First-principles data

With PET-OMat-S (machine-learned potential), we obtain for Li3AuZn (C2/c) a formation energy from the elements of -0.37 eV per atom.
With PBEsol, we obtain for Cr2C (Fddd) (-1.5% biaxial strain parallel to (001)) a DOS within ~0.4 eV of E_F of 0.755 states/eV per atom, a total energy per atom referenced to zero strain of 8.918 meV/atom and a mean biaxial stress (tension positive) of -10.53 GPa.
Calculations on AlGaS2Se (Cm) with r2SCAN (remark: doubtful) yield a conduction-band effective mass of 0.29 m_0.
With MACE-MPA-0 (machine-learned potential), we obtain for Pd2CoNi4 (Imm2) a bulk modulus B of 191 GPa.
With PBEsol, we obtain for Fe5B2Si (I4/mcm) (+0.8% strain applied along the [100] axis) a magnetization M of 0.97 μB/atom. Experiment gives unstrained Fe5B2Si (tetragonal Cr5B3-type, I4/mcm) a saturation moment per atom of 1.169 μB (powder, 10 K, M(H) magnetisation).
Calculations on CsMg3ZnPAs2 (Pmm2) with GAM yield a hole conductivity effective mass (directional harmonic mean) of 0.419 m_0 and a median energy of optical transitions of 3.818 eV.
With r2SCAN, we obtain for FePt4PdSb (P4/mmm) a formation energy from the elements of -0.32 eV per atom.
Calculations on Hf3Ge2 (P4/mbm) with HSE06 yield a DOS within ~0.2 eV of E_F of 0.483 states/eV per atom.
Calculations on alpha-Bi2SeO5 (+4.5% biaxial strain parallel to (010)) with r2SCAN+D3(BJ) yield an atomic volume of 16.8 Å³ per atom. As measured, unstrained Bi2SeO5 (Aem2) has a volume of 15.91 Å³/atom (293 K, diffraction).
Calculations on Ta2Nb2VN5 (P-6m2) (-1.5% biaxial strain in the (0001) plane) with PET-OMAD-S (machine-learned potential) yield a total energy per atom referenced to zero strain of 9.918 meV/atom and a mean biaxial stress (tension positive) of -10.66 GPa.
Calculations on MnAgCuAl (F-43m) (+2% biaxial strain parallel to (001)) with mBEEF yield a DOS within ~0.2 eV of E_F of 0.345 states/eV per atom, an average Fermi velocity of 8.005 10⁵ m/s, a spin polarisation near the Fermi level of -24.78 % and a maximum atom-resolved spin moment of 3.978 Bohr magnetons.
With SG4, we obtain for V2Ru4ZnSi (P4/nmm) (+3% biaxial strain parallel to (100)) a DOS within ~0.4 eV of E_F of 0.390 states/eV per atom.
Calculations on La2YO2 (I4/mmm) with HSE06 yield a stiffness matrix element C44 of 13.39 GPa, a Voigt-Reuss-Hill Poisson ratio ν_VRH of 0.291, a polycrystalline longitudinal elastic wave velocity v_l of 3.941 km/s, a v_t (polycrystal) of 2.140 km/s and a Debye temperature derived from elastic moduli of 230.3 K.
With PBEsol+SOC, we obtain for CeAs5 (P2_1/m) (P = 4.5 GPa) a theoretical band gap of 0.00 eV.
With PBEsol, we obtain for Cr2ZrS4 (C2/m) (collinear AFM, moments changing sign from one (010) plane to the next) a DOS within ~0.4 eV of E_F of 0.607 states/eV per atom, a maximum atom-resolved spin moment of 2.358 Bohr magnetons and an energy relative to the FM-initialized state of -36.36 meV per Cr atom.
Calculations on Co6TaSi4 (P-6m2) with PBEsol yield a DOS within ~0.4 eV of E_F of 0.745 states/eV per atom.
Calculations on PuSb (P4/mmm) with r2SCAN (remark: doubtful; without LO-TO splitting) yield a highest phonon wavenumber at q = 0 (without LO–TO splitting) of 121 cm⁻¹.
Calculations on AgAlS2 (R-3m) with PBEsol yield a conduction-band effective mass of 0.39 m_0.
With PBEsol, we obtain for Sr3Zn2Sn2 (Immm) an atomic volume of 30.0 Å³ per atom.
With PET-OMAD-S (machine-learned potential), we obtain for AgZnSeH (R-3m) an atomic volume of 16.0 Å³ per atom.
With PBEsol, we obtain for PdAgCuO4 (Imma) (remark: doubtful: two programs disagree under PBEsol) a formation energy from the elements of -0.37 eV per atom.
Calculations on Cr5Re2 (I4/mmm) with PBEsol yield an atomic volume of 12.1 Å³ per atom.
With r2SCAN, we obtain for Bi2InO4F (C2/m) (+1.6% biaxial strain parallel to (001)) an atomic volume of 14.4 Å³ per atom.
With r2SCAN, we obtain for Ca2YSbO6 (Fm-3m) a formation energy from the elements of -2.82 eV per atom.
With HSE06, we obtain for Pt2AgAuGa4 (Pm) an atomic volume of 16.8 Å³ per atom.
With r2SCAN-L, we obtain for C6H9N3S2 (P2_1) (-2.4% biaxial strain parallel to (001)) a theoretical minimum direct band gap of 2.043 eV.
Calculations on MgLuNi4 (F-43m) with PET-OMat-S (machine-learned potential) yield a lowest q = 0 optical phonon frequency ν_opt (minus sign if imaginary) of 130.4 cm⁻¹.
With HSE06, we obtain for Li14Mn2O9 (P-3) (+3% biaxial strain parallel to (0001)) a magnetization M of 0.40 μB/atom.
With PBEsol, we obtain for V5Mo4 (P-3m1) an atomic volume of 13.9 Å³ per atom.
Calculations on UPtSn (P-62m) with mBEEF yield a theoretical band gap of 0.00 eV.
With HSE06, we obtain for Ni6AlGaSi4 (P6/mmm) a bulk modulus B of 173 GPa.
With HSE06, we obtain for Pb3Zn2S5 (I-4m2) a theoretical minimum direct band gap of 1.377 eV and a median energy of optical transitions of 5.073 eV.